Crystal & Space group & Case & Functional & Remark & Result & experimental value \\
\hline
In2TeS & R-3m, rhombohedral & - & SCAN & - & density of states within about 0.2 eV of the Fermi level 0.498 states/eV per atom; mean Fermi velocity 7.129 10⁵ m/s & - \\
PtIrGe2 & Pmn21, orthorhombic & -0.8% isotropic strain within the (001) plane & DFT (r2SCAN) & - & density of states within about 0.2 eV of the Fermi level 0.136 states/eV per atom; energy relative to the unstrained cell 2.080 meV/atom; mean in-plane stress, positive in tension -2.604 GPa & - \\
Al3InO6 & R3, rhombohedral & - & MACE-MPA-0 (machine-learned potential) & - & shear modulus (Hill average) 109.0 GPa; Young's modulus (Hill average) 277.2 GPa; elastic constant C11 382.7 GPa; elastic constant C12 153.5 GPa; elastic constant C13 105.3 GPa; elastic constant C33 338.7 GPa & - \\
TiSi & Cmmm, orthorhombic & [100] axis strained uniaxially by +1% & DFT (PBE) & - & volume 14.6 Å³/atom & - \\
Hf3ZrTi2N6 & P-1 & -0.8% biaxial strain in the (001) plane & PET-OMat-S (machine-learned potential) & - & volume 11.0 Å³/atom & - \\
AlCoAg & R3m, rhombohedral & - & SevenNet-l3i5 (machine-learned potential) & - & elastic constant C44 39.85 GPa; Poisson's ratio (Hill average) 0.366; longitudinal speed of sound in a polycrystal 5.067 km/s; transverse speed of sound in a polycrystal 2.328 km/s; elastic Debye temperature 317.2 K & - \\
Ni2GeSi & Pmc21, orthorhombic & - & PET-OMat-S (machine-learned potential) & - & volume 12.9 Å³/atom & - \\
Al2CoZr6 & P-62m, hexagonal & [11-20] axis strained uniaxially by +3% & DFT (PBEsol) & - & lattice constant a 7.858 Å; lattice constant c 3.261 Å; density 6.171 g/cm³; mean distance to the nearest neighbour 2.756 Å; shortest distance from Zr to its first shell of neighbours 2.560 Å; longest distance from Zr to its first shell of neighbours 3.274 Å & unstrained Al2CoZr6 (β1-K2UF6 type, P-62m): a = 7.93, c = 3.31 Å (X-ray powder diffraction), density 6.08 g/cm³ (X-ray density, X-ray powder diffraction) \\
Al3GaN4 & P-43m, cubic & under +3.6% shear between [001] and [110] & GW (G₀W₀@PBEsol) & - & theoretical smallest direct gap 4.629 eV & Al0.75Ga0.25N (alloy, wurtzite, P63mc): band gap 5.25 eV (film, 300 K, deep-UV photoluminescence) \\
Nb3Ta2Ti3C4 & P3m1, trigonal & - & DFT (r2SCAN) & - & lattice constant a 3.094 Å; lattice constant c 19.75 Å; density 8.443 g/cm³; mean distance to the nearest neighbour 2.165 Å; shortest distance from Ta to its first shell of neighbours 2.178 Å; longest distance from Ta to its first shell of neighbours 2.185 Å & - \\
PdCo5Ge2Si & Amm2, orthorhombic & - & DFT (PBEsol) & - & theoretical band gap 0.00 eV & - \\
Ag2La & P6/mmm, hexagonal & in the LaZn2 lattice & DFT (PBEsol) & without LO-TO splitting & highest zone-center phonon frequency 190 cm-1 & - \\
L12 Fe3Pt & Pm-3m & at 12 GPa & DFT (PBE) & without LO-TO splitting & highest zone-center phonon frequency 302 cm-1 & - \\
GaB3N3P & Pmm2, orthorhombic & - & rev-vdW-DF2 & doubtful & hole mass (harmonic mean over directions) 0.620 m_e & - \\
Sb4Se3Te3 & Pmn21 & +0.5% biaxial strain in the (010) plane & PBE+D3(BJ) & - & theoretical smallest direct gap 0.450 eV & - \\
Ge3Sb4 & I-43d & - & SevenNet-l3i5 (machine-learned potential) & - & bulk modulus 9 GPa & - \\
Mg6SiSnGe & Imm2, orthorhombic & +2.4% isotropic strain within the (010) plane & vdW-DF-cx & - & volume 23.8 Å³/atom & - \\
GeC7 & P-43m & - & LAK & - & volume 7.3 Å³/atom & - \\
Pb4Fe3Gd3 & I-43d, cubic & - & PBE+U & - & formation energy 0.04 eV/atom & - \\
Ir2Cu & I4/mcm & on the lattice of Al2Cu & DFT (PBEsol) & - & density of states within about 0.2 eV of the Fermi level 1.725 states/eV per atom; Drude plasma energy (mean over directions) 3.888 eV; Drude plasma energy (in the basal plane) 3.306 eV; Drude plasma energy (along c) 4.847 eV; resistivity times mean free path, ρλ (mean over directions) 9.153 10⁻¹⁶ Ω m²; resistivity times mean free path, ρλ (in the basal plane) 10.84 10⁻¹⁶ Ω m² & - \\
SiTeH2 & P4/mmm & - & WC & - & density of states within about 0.2 eV of the Fermi level 0.339 states/eV per atom & - \\
rock-salt HgS & Fm-3m, cubic & - & PET-OMat-S (machine-learned potential) & - & shear modulus (Hill average) 21.66 GPa; Young's modulus (Hill average) 58.05 GPa; energy relative to the P63mc (form 1) structure 164.6 meV/atom; Poisson's ratio (Hill average) 0.340; longitudinal speed of sound in a polycrystal 3.170 km/s; transverse speed of sound in a polycrystal 1.560 km/s & HgS (cinnabar, P3121): longitudinal speed of sound 2.4 km/s, transverse speed of sound 1.27 km/s \\
Fe2Co3Ni3 & Fmmm & -3% uniaxial strain along [010] & DFT (PBEsol) & - & net magnetic moment 1.48 μB/atom & - \\
V3TiO8 & P2/m, monoclinic & under biaxial strain of +1% in the (001) plane, other dimensions fixed & rSCAN & - & net magnetic moment 0.25 μB/atom & - \\